In experiments on Cu2Mg (Fd-3m), the formation enthalpy is -33.55 kJ/mol (calorimetry). At the r²SCAN0 level, cubic Laves phase Cu2Mg shows a formation enthalpy of -0.1 eV atom⁻¹.
According to BEEF-vdW, T′-Nd2CuO4 in I4/mmm (remark: 4f moments left out) has a total magnetic moment per atom of 0.0 Bohr magnetons per atom.
As measured, ZrSi2 (Cmcm) has a Young's modulus of 234.8 GPa (ceramic, 293 K, hot pressed, grain size 20-30 um) and a Poisson's ratio of 0.22. At the SCAN level, ZrSi2 (zirconium disilicide) in No. 63 shows a shear modulus (isotropic average) of 100 GPa, an isotropic modulus of elasticity E of 240 GPa, an isotropic Poisson ratio ν of 0.195, an elastic constant C11 of 249 GPa, an elastic constant C12 of 77.6 GPa and an elastic constant C13 of 88.0 GPa.
As measured, NbSe3 (P21/m) has a volume of 21.39 Å³/atom (diffraction). At the DFT (PBEsol) level, NbSe3 (niobium triselenide) in No. 11 shows a volume of 21 Å3/atom.
When CuRh2S4 (Fd-3m) is measured, the volume is 16.76 Å³/atom (diffraction). According to vdW-DF-cx, spinel CuRh2S4 in No. 227 has a volume of 17 Å3/atom.
In experiments on Sb2Te3 (R-3m), the band gap is 0.3 eV (300 K). According to HSE06+D3, rhombohedral antimony telluride in No. 166 has a theoretical bandgap energy of 0.2 eV.
Measurements on FeTiO3 (R-3) find a bulk modulus of 170 GPa (ilmenite, refined with K' = 8). According to B3LYP, Reuss's bound, as under hydrostatic pressure, ilmenite iron(II) titanate in No. 148 has a compression modulus of 154 GPa.
In the lab, Ca (Fm-3m) shows a volume of 43.34 Å³/atom (diffraction). According to HSEsol, fcc calcium has a volume of 43 Å3/atom.
Measurements on TiS2 (P-3m1) find a formation enthalpy of -407.1 kJ/mol (A (low-temperature solid), 298 K). At the MACE-MPA-0 (a learned potential that was trained on PBE), at its own relaxed structure and not DFT's level, 1T-TiS2 in P-3m1 shows a formation enthalpy of -1.3 eV atom⁻¹.
In the lab, LiNiPO4 (Pnma) shows an ordered moment of 2.2 μB (olivine, for Ni). At the BEEF-vdW level, LiNiPO4 in Pnma shows a site-resolved spin magnetic moment of Ni of 1.59 μB.
At the RPBE level, Ba4Ga4Se12Sn in No. 114 shows a formation enthalpy of -1.1 eV atom⁻¹.
In the lab, HfO2 (P21/c) shows a = 5.116, b = 5.172, c = 5.295 Å (on the paper's own axes). At the r2SCAN meta-GGA level, monoclinic HfO2 in P21/c shows a lattice parameter along the a axis of 5.099 Å, a lattice parameter b of 5.163 Å, a cell length c of 5.276 Å and a unit cell parameter beta of 99.53 degrees.
At the DFT (PBEsol) level, olivine-type cadmium orthogermanate in No. 62 shows a formation enthalpy of -1.4 eV atom⁻¹.
In the lab, Li2In2SiS6 (Cc) shows a band gap of 3.61 eV. At the CAM-B3LYP level, Li2In2SiS6 in Cc (on the r2SCAN structure) shows a theoretical bandgap energy of 6.0 eV.
In experiments on ZrCo (Pm-3m), the volume is 16.29 Å³/atom (diffraction). At the vdW-DF-cx level, CsCl-type zirconium cobalt shows a volume of 16 Å3/atom.
According to HSE06 hybrid DFT, α-selenium dioxide has a theoretical smallest direct band-gap energy Eg,dir of 5.57 eV.
Experimentally, CsH (Fm-3m) has a bulk modulus of 8.1 GPa (Equation of state fit to V(P) over 0-0.8 GPa). At the HSEsol level, rock-salt cesium hydride in No. 225 shows a compression modulus of 10 GPa.
Measurements on Fe3Pt (Pm-3m) find a volume of 12.97 Å³/atom (diffraction). According to PET-OMat (a learned potential that was trained on PBE), at its own relaxed structure and not DFT's, L12 Fe3Pt in No. 221 has a volume of 13 Å3/atom.
When CdMoTeO6 (P-421m) is measured, the band gap is 3.59 eV (tetragonal). According to HISS, CdMoTeO6 in P-421m (on the r2SCAN+rVV10 structure) has a theoretical bandgap energy of 4.8 eV.
In the lab, CaSiN2 (Pbca) shows an optical gap of 4.16 eV (orthorhombic, powder, diffuse reflection spectrum). At the HSE06+D3 level, CaSiN2 in Pbca shows a theoretical bandgap energy of 4.9 eV.
When BiVO4 (I41/amd) is measured, the volume is 14.63 Å³/atom (diffraction). According to optB88-vdW, tetragonal zircon BiVO4 in I41/amd has a volume of 15 Å3/atom.
Measurements on CsF (Fm-3m) find an electronic permittivity of 2.17 (low temperature). According to r²SCAN with independent particles and G0W0's gap, B1 cesium fluoride (structure relaxed at the r²SCAN level) has an ion-clamped dielectric constant of 2.15.
As measured, CoS2 (Pa-3) has a = 5.538 Å (295 K, diffraction). At the r²SCAN-L level, pyrite cobalt disulfide shows a lattice parameter along the a axis of 5.544 Å.
At the RPBE level, defect chalcopyrite HgIn2Te4 shows a formation enthalpy of -0.3 eV atom⁻¹.
Experiment gives Co2GaTi (Fm-3m) a saturation moment per atom of 0.188 μB (L2_1). At the optB86b-vdW level, Heusler Co2GaTi shows a total magnetic moment per atom of 0.2 Bohr magnetons per atom.
As measured, RuAs2 (Pnnm) has a volume of 16.61 Å³/atom (diffraction). According to HSE06+D3, marcasite-type ruthenium diarsenide in No. 58 has a volume of 16 Å3/atom.
At the DFT-LDA level, AlVTe2O8 in P21/c shows a formation enthalpy of -2.1 eV atom⁻¹.
In experiments on KN3 (I4/mcm), the formation enthalpy is -0.33 kcal/mol. At the PBE0 level, tetragonal potassium azide shows a formation enthalpy of -0.1 eV atom⁻¹.
According to rVV10, B2 RuAl in Pm-3m has a total magnetic moment per atom of 0.0 Bohr magnetons per atom.
Experiment gives Bi2Ge3O9 (P63/m) a = 7.006, c = 9.786 Å (diffraction). At the vdW-DF2 level, Bi2Ge3O9 in No. 176 shows a lattice parameter along the a axis of 7.177 Å and a cell length c of 10.298 Å.
In experiments on CeVO4 (I41/amd), a = 7.399, c = 6.496 Å (300 K, powder XRD). At the r²SCANh level, CeVO4 in I41/amd shows a lattice parameter along the a axis of 7.381 Å and a cell length c of 6.489 Å.
Measurements on Tl2Te3 (C2/c) find a band gap of 0.7 eV (single crystal, conductivity and Hall effect). According to HISS, Tl2Te3 in Cc (on the r2SCAN+rVV10 structure) has a theoretical bandgap energy of 0.8 eV.